r²SCAN run on Cd₅Mg₃S₅Te₃ (No. 156) finished: ρ_calc = 4.374 g/cc, average nearest-neighbor distance = 2.587 Å, unit cell dimension a = 4.302 Å, unit-cell edge length c = 27.90 Å, mean Cd-site bond distance (CN = 4) = 2.659 Å
r²SCAN run on Rh₂Ta (No. 63) finished: ρ_calc = 14.21 g/cc, average nearest-neighbor distance = 2.641 Å, unit cell dimension a = 8.414 Å, unit cell dimension b = 4.826 Å, unit-cell edge length c = 4.454 Å, mean Rh-site bond distance (CN = 12) = 2.767 Å
DD-PBE0 run on HfGe3O8 (P2/m) finished: computed lowest direct bandgap = 4.037 eV
GGA-PBEsol run on CuSrBr₄ (No. 140) (remark: doubtful) finished: lowest zone-centre optic mode frequency (negative when imaginary) = 27.65 cm^-1
GGA-PBEsol run on ordered ScSe₀.₅S₀.₅ (No. 166) finished: volume = 18.3 Å³ per atom
PET-OMAD-S (machine-learned potential) run on tetragonal HfO₂, -3.6% (001) biaxial strain finished: volume = 10.3 Å³ per atom; vs experimental value: unstrained HfO2 (P21/c): volume = 11.53 Å³/atom (diffraction)
GW (G0W0@HSE06) run on ordered Sc₀.₅Al₀.₅N (No. 115), -2% (001) biaxial strain (remark: doubtful: the pseudopotential, basis or grid may have caused an error) finished: computed lowest direct bandgap = 4.773 eV
DFT-LDA run on Ir₃Mg (No. 44), -0.75% (001) biaxial strain finished: electronic density of states near the Fermi level (within about 0.2 eV) = 0.449 states/eV per atom, average vF = 5.793 10⁵ m/s, strain energy = 2.688 meV/atom, mean in-plane stress (negative in compression) = -4.216 GPa
HSE run on scheelite NbYO₄ finished: computed band gap Eg = 5.45 eV; vs experimental value: NbYO4 (C2/c): band gap = 4.1 eV
r²SCAN run on GaAg₂Pd (No. 69) finished: ρ_calc = 10.04 g/cc, average nearest-neighbor distance = 2.614 Å, unit cell dimension a = 7.894 Å, unit cell dimension b = 7.895 Å, unit-cell edge length c = 8.319 Å, first-shell ⟨d⟩ at the Ag site = 2.883 Å
TPSS run on Pb₃SnCGe₃ (No. 156) (remark: doubtful: it includes the strain energy of another functional's geometry) finished: E_form = 0.67 eV/atom
GGA-PBEsol run on ordered Hg₀.₇₅Mg₀.₂₅S (No. 215) finished: computed band gap Eg = 0.37 eV
SCAN+rVV10 run on BiK₃F₆ (No. 146) finished: volume = 19.0 Å³ per atom
GGA-PBEsol run on BaMgTe2 (Cm) finished: total (electronic + ionic) dielectric constant = 15.8
WC run on AgZnSrBa (No. 216) finished: electronic density of states near the Fermi level (within about 0.2 eV) = 0.731 states/eV per atom, average vF = 4.835 10⁵ m/s
r²SCAN run on MgY2Rh (P4/mmm) finished: ρλ along the c-axis = 15.65 10⁻¹⁶ Ω m²